{"formula": "Ni1 Sc3 Zn2", "sg": "P4/mmm, tetragonal", "case": "(101) face, 12.3 Å film", "xc": "MACE-MPA-0 (machine-learned potential)", "surface energy per unit area [J m-2]": 1.36}
{"formula": "Ba2 Cd2 O16 S1 Se3", "sg": "P1, triclinic", "xc": "r2SCAN meta-GGA", "calculated band gap Eg [eV]": 3.90}
{"formula": "Cu1 K1 S1", "sg": "Pnma, orthorhombic", "case": "(001) face, 6.2 Å film", "xc": "HISS", "remark": "doubtful: it includes the strain energy of another functional's geometry", "surface energy per unit area [J m-2]": 0.22}
{"formula": "B1 W2", "sg": "I4/mcm, tetragonal", "xc": "r2SCAN meta-GGA", "average volume per atom [Å³ per atom]": 12.3, "experiment": "volume 12.26 Å³/atom (diffraction)"}
{"formula": "Cu1 Rh4 Sc3", "sg": "R-3m, rhombohedral", "case": "(10-10) face, 5.1 Å film", "xc": "rev-vdW-DF2", "calculated band gap Eg [eV]": 0.00}
{"formula": "Hg1 S1 Se2 Zn2", "sg": "I-4m2, tetragonal", "case": "(100) face, 4.0 Å film", "xc": "HSE06 hybrid DFT", "calculated min. direct gap [eV]": 2.531}
{"formula": "In1 Pd2 Pt1", "sg": "P4/mmm, tetragonal", "case": "Au substitutional on Pd, 12.5% Au", "xc": "r2SCAN meta-GGA", "density of states N(E) averaged over approximately EF ± 0.4 eV [states/eV per atom]": 0.638}
{"formula": "Cd1 O2 Zn1", "sg": "R3m, rhombohedral", "case": "neutral Zn-on-Cd antisite defect (site 2 of 2), 32-atom cell, from the pure elements", "xc": "r²SCAN+rVV10", "formation enthalpy [eV]": -0.99}
{"formula": "Ni2 Sn3", "case": "(0001) film, about 12 Å thick, with In for the outermost Sn", "xc": "DFT (PBEsol)", "calculated band gap Eg [eV]": 0.00}
{"formula": "Co1 Fe1 Ni2", "sg": "P-3m1, trigonal", "case": "(10-10) face, 8.5 Å film", "xc": "DFT (PBEsol)", "average nearest-neighbour interatomic distance [Å]": 2.412, "film thickness measured between the outermost atomic centers [Å]": 7.562, "minimum interatomic distance [Å]": 2.369}
{"formula": "Mg3BN3", "sg": "P4/mmm", "case": "Be substituting for Mg (4-fold site), 1 in 12", "xc": "LAK", "calculated largest gap near EF [eV]": 1.118, "calculated energy gap between occupied and unoccupied states [eV]": 1.118}
{"formula": "Cr3 N6 Nb1 Ti2", "sg": "P3m1, trigonal", "case": "neutral N self-interstitial, 48-atom cell", "xc": "r2SCAN meta-GGA", "density of states N(E) averaged over approximately EF ± 0.4 eV [states/eV per atom]": 0.235, "near-EF spin polarization [%]": -38.79, "total magnetic moment per cell [Bohr magnetons]": 29.52, "largest single-site spin moment (m_max) [Bohr magnetons]": 2.488}
{"formula": "Fe3 Mn1", "sg": "P63/mmc, hexagonal", "case": "(0001) face, 7.8 Å film", "xc": "HSE06 hybrid DFT", "calculated band gap Eg [eV]": 0.00}
{"formula": "PbMn2I6", "sg": "C2/m", "case": "neutral Pb-on-I antisite (next to 1 Mn and 2 Pb), 36-atom cell", "xc": "r²SCAN+D3(BJ)", "total magnetic moment per cell [Bohr magnetons]": 39, "largest single-site spin moment (m_max) [Bohr magnetons]": 4.647}
{"formula": "Ga2 Ir1 La1 Pd1", "sg": "P4/nmm, tetragonal", "case": "neutral Pd vacancy, 30-atom cell, from the pure elements", "xc": "PET-OMat-S (machine-learned potential)", "formation enthalpy [eV]": 1.44}
{"formula": "Rh1 Sn1 Zr6", "sg": "Pm-3, cubic", "xc": "DFT-LDA", "density of states N(E) averaged over approximately EF ± 0.4 eV [states/eV per atom]": 1.155}
{"formula": "Ge1 Te2", "sg": "I-4, tetragonal", "xc": "HSE06 hybrid DFT", "calculated largest gap near EF [eV]": 0.216, "calculated energy gap between occupied and unoccupied states [eV]": 0.216, "experiment": "Ge1 Te2 (phase not stated): optical gap 0.84 eV (film, annealed at 80 °C, partly crystallised, Tauc plot)"}
{"formula": "TiV2MoN4", "sg": "P3m1", "case": "neutral Ti-on-V antisite (site 2 of 2), 32-atom cell, from the pure elements", "xc": "DFT (PBEsol)", "formation enthalpy [eV]": -0.77}
{"formula": "As1 P1 Sr2 Zn1", "sg": "Cmc21, orthorhombic", "case": "(110) face, 16.3 Å film", "xc": "HISS", "calculated min. direct gap [eV]": 1.470}
{"formula": "Ag1 C1 N1 O1", "sg": "P21/m, monoclinic", "case": "Sb substitutional on Ag, 1 in 8", "xc": "r²SCAN+D3(BJ)-ATM", "remark": "doubtful: it includes the strain energy of another functional's geometry", "substitution energy E_sub [eV]": 1.44}
{"formula": "P1 Pd1 Sm1", "sg": "P63/mmc, hexagonal", "case": "(11-20) face, 6.2 Å film", "xc": "DFT (PBEsol)", "surface energy per unit area [J m-2]": 1.45}
{"formula": "Bi1 Pt2 Sn1", "sg": "P-6m2, hexagonal", "case": "(11-20) face, 6.4 Å film", "xc": "HSE06 hybrid DFT", "density of states N(E) averaged over approximately EF ± 0.2 eV [states/eV per atom]": 0.406}
{"formula": "YAgS2", "sg": "Pnma", "case": "neutral Y interstitial, 32-atom cell, from the pure elements", "xc": "DFT-LDA", "remark": "doubtful: it includes the strain energy of another functional's geometry", "formation enthalpy [eV]": -1.18}
{"formula": "ScOBr", "case": "neutral O vacancy in a sheet, 24-atom cell", "xc": "r2SCAN meta-GGA", "IP [eV]": 5.46}
{"formula": "Pb4 S3 Se3 Sn2", "sg": "Pmm2, orthorhombic", "case": "neutral Se vacancy (site 2 of 3), 24-atom cell, from the pure elements", "xc": "r2SCAN meta-GGA", "formation enthalpy [eV]": 2.26}
{"formula": "Fe2 Ni5", "sg": "C2/m, monoclinic", "xc": "DFT (PBEsol)", "minimum interatomic distance [Å]": 2.441}
{"formula": "Al1 As2 B1 In4 P4", "sg": "P1, triclinic", "xc": "HSE06 hybrid DFT", "average distance d_avg from Al to the 4 nearest atoms [Å]": 2.413}
{"formula": "C4 Hf2 Nb1 Ta1", "sg": "I4/mmm, tetragonal", "case": "neutral interstitial N atom, 32-atom cell, from the pure elements", "xc": "PET-OMat-S (machine-learned potential)", "formation enthalpy [eV]": 3.29}
{"formula": "Al2 Pd7 Sr3", "sg": "C2/m, monoclinic", "case": "neutral Al-on-Sr antisite defect (16-fold site), 36-atom cell", "xc": "r2SCAN meta-GGA", "mean radial shift ⟨Δr⟩ of the defect's first neighbours (negative if inward) [Å]": -0.050, "max. displacement of host atoms [Å]": 0.535}
{"formula": "Mg1 O1", "sg": "P63mc, hexagonal", "case": "(11-20) face, 8.1 Å film", "xc": "SCAN", "remark": "doubtful: it includes the strain energy of another functional's geometry", "surface energy per unit area [J m-2]": 1.56, "experiment": "Mg1 O1 (phase not stated): surface energy 1.2 J/m² (single crystal, effective cleavage initiation energy, approximate mean, precracked and tested at 77 K, double-cantilever beam cleavage)"}
{"formula": "MoSi2-type Ti2Pd", "sg": "I4/mmm, tetragonal", "xc": "OFR2", "density of states N(E) averaged over approximately EF ± 0.4 eV [states/eV per atom]": 0.745}
{"formula": "Ba3 K1 Nb4 O12", "sg": "P4/mmm, tetragonal", "case": "N substitutional on O (site 3 of 3), 1 in 24", "xc": "WC", "remark": "doubtful: it includes the strain energy of another functional's geometry", "substitution energy E_sub [eV]": 2.71}